| compound | symmetry | functional | result | lab value |
|---|---|---|---|---|
| ScAlN2 | P-4m2 | PBEsol on HSE06 bands + spin-orbit coupling | hole mobility at 300 K (mean over directions) 50.92 cm²/(V s); hole mobility at 300 K (in the basal plane) 29.38 cm²/(V s); hole mobility at 300 K (in the strained plane, on average) 29.38 cm²/(V s) | - |
| strontium hexaboride | Pm-3m, cubic | DFT-PBEsol | bulk modulus 152 GPa | - |
| wurtzite zinc sulfide | P63mc, hexagonal | DFT-PBE | volume 20.3 Å³ per atom | volume 19.81 Å³/atom (diffraction) |
| TiTaRu2 | P4/mmm, tetragonal | DFT-r2SCAN | resistivity times mean free path, ρλ (in the basal plane) 11.16 10⁻¹⁶ Ω m²; resistivity times mean free path, ρλ (along c) 10.18 10⁻¹⁶ Ω m² | - |